Calculated properties

SnGe (space group F-43m), at 2 GPa
functional: LDA+SOC
density of electronic states g(E) within roughly 0.2 eV on either side of the Fermi level: 0.048 states/eV per atom

RuWV3Ta (space group Imm2)
functional: r2SCAN
E_form: -0.21 eV/atom

SnSi5 (space group Imm2)
functional: PBEsol
S-wave velocity of the polycrystalline material: 4.001 km/s
Debye characteristic temperature from elastic data: 471.1 K

MgScAlO4 (space group Imma)
functional: optB88-vdW
remark: doubtful: it includes the strain energy of another functional's geometry
E_form: -3.42 eV/atom

ilmenite-type cobalt metatitanate
functional: HSE06
highest spin magnetic moment among all atomic sites: 2.707 μB
experiment: ordered moment 3.08 μB (ilmenite, for Co, 1.5 K, neutron powder diffraction)

HgMgS2 (space group R-3m)
functional: DD-RSH-CAM
theoretical minimum direct band gap: 3.368 eV

ZnAuCsTe2 (space group Cmme)
functional: PBEsol
theoretical energy gap: 1.20 eV

Heusler AlRu2Ti (space group Fm-3m)
functional: mBEEF
E_form: -0.90 eV/atom

BiMgCaI (space group R-3m)
functional: HSE06+D3
lowest zone-centre optic mode frequency (negative when imaginary): 31.11 cm^-1

Pd3VSe4 (space group P-43m), on the lattice of VNi3Se4
functional: vdW-DF-cx
density of electronic states g(E) within roughly 0.2 eV on either side of the Fermi level: 0.920 states/eV per atom

tantalum(IV) selenide (TaSe2) (space group R-3m), -1.5% uniaxial strain along [11-20]
functional: rSCAN
density of electronic states g(E) within roughly 0.2 eV on either side of the Fermi level: 0.515 states/eV per atom
⟨vF⟩: 5.201 10⁵ m/s

Pb2SnS2Se (space group I4/mmm)
functional: PET-MAD-S 1.6 (machine-learned potential)
volume per atom: 26.9 Å^3/atom